Calculated properties

| crystal | space group | system | functional | remark | result | lab value |
|---|---|---|---|---|---|---|
| AlVBa₃O₆ | C2/c, #15 | - | DFT-r2SCAN | - | highest spin moment of any atom 1.800 Bohr magnetons | - |
| NiLi | Pm-3m, #221 | on the lattice of LiAu | DFT-r2SCAN | - | highest spin moment of any atom 0.773 Bohr magnetons | - |
| WZ gallium monoarsenide | - | on the lattice of AlAs | MACE-MPA-0 (machine-learned potential) | - | Hill shear modulus 32.57 GPa; polycrystalline Young's modulus (Hill) 84.53 GPa; elastic stiffness constant C11 115.7 GPa; elastic stiffness constant C12 53.39 GPa; elastic stiffness constant C13 35.78 GPa; elastic stiffness constant C33 146.0 GPa | unstrained GaAs (F-43m): shear modulus = 46.6 GPa, Young's modulus = 116 GPa |
| AlB₂N₂P | Cm, #8 | - | revPBE+D3(BJ) | - | DOS near EF (about ±0.2 eV) 0.153 states/eV per atom | - |
| Al₂PAs | P-4m2, #115 | +5.4% shear strain between [100] and [001] | DFT-PBE | - | ΔE vs. the undeformed cell 11.22 meV atom⁻¹; τ 3.003 GPa | - |
| ZrTiGe2Si2 | C2 | - | MACE-MPA-0 (machine-learned potential) | - | mean atomic volume 16 Å³ per atom | - |
| Zn₅CdO₆ | Amm2, #38 | - | SevenNet-0+D3(BJ) (machine-learned potential) | - | mean atomic volume 15 Å³ per atom | - |
| CdMgTe2 | P3m1 | - | GLLB-SC | - | hole effective mass (harmonic mean over directions) 0.380 m0 | - |
| Pb4Se3S | Pm-3m | - | DFT-PBE | - | conduction-band effective mass 0.17 m0 | - |
| SnSSe | C2 | - | PET-OMAD-S (machine-learned potential) | - | formation enthalpy -0.4 eV per atom | - |
| PdMn | P4/mmm | - | PET-OMat-S (machine-learned potential) | doubtful: it relaxed to a cell whose proportions differ from the given one's by over 8% | mean atomic volume 15 Å³ per atom | volume = 14.84 Å³/atom (diffraction) |
| Ba3ZrTi2O9 | Pmm2 | at 16 GPa | RPBE | doubtful | hole effective mass (harmonic mean over directions) 1.254 m0 | - |
| SnZrMn₂O₆ | R3, #146 | - | DFT-PBE | - | calculated smallest valence-to-conduction band gap at the same k-point 1.237 eV | - |
| Al₂Ga₄P₃N₃ | Pm, #6 | - | DFT-PBEsol | - | formation enthalpy -0.5 eV per atom | - |
| WReS4 | P21/m | at 2 GPa | rev-vdW-DF2 | - | calculated band gap 0.0 eV | - |
| Cs2Ag2Br5I | Fmm2 | - | DFT-PBE | without LO-TO splitting | highest-frequency Γ mode without LO–TO splitting 215 cm⁻¹ | - |
| Zn₂GeSiN₄ | Pc, #7 | - | PET-OMat-S (machine-learned potential) | - | Hill shear modulus 104.6 GPa; polycrystalline Young's modulus (Hill) 261.9 GPa | - |
| Hf₂ZrS₄Se₂ | P3m1, #156 | -1% biaxial strain in the (0001) plane | r²SCAN+rVV10 | - | calculated smallest valence-to-conduction band gap at the same k-point 1.469 eV | - |
| In₂GeSiO₇ | Cm, #8 | - | DFT-PBE | - | conduction-band effective mass 0.29 m0 | - |
| MgLi2P | Pnma | - | DFT-r2SCAN | - | DOS near EF (about ±0.4 eV) 0.261 states/eV per atom | - |
| ZnMg₃Se₄ | Pm-3m, #221 | - | SevenNet-0 (machine-learned potential) | - | Hill shear modulus 32.63 GPa; polycrystalline Young's modulus (Hill) 84.36 GPa; elastic stiffness constant C11 105.2 GPa; elastic stiffness constant C12 49.20 GPa; elastic stiffness constant C44 36.14 GPa; Poisson's ratio (Voigt–Reuss–Hill average) 0.293 | - |
| Al₂Zn₃Pt₃ | R3m, #160 | - | DFT-PBEsol | - | formation enthalpy -0.4 eV per atom | - |
| ScSbSeTe₂ | - | atomically thin sheet | DFT-PBEsol | - | calculated smallest valence-to-conduction band gap at the same k-point 1.128 eV | - |
| titanium(IV) oxide | - | atomically thin sheet | SevenNet-0 (machine-learned potential) | without LO-TO splitting | highest-frequency Γ mode without LO–TO splitting 598 cm⁻¹ | - |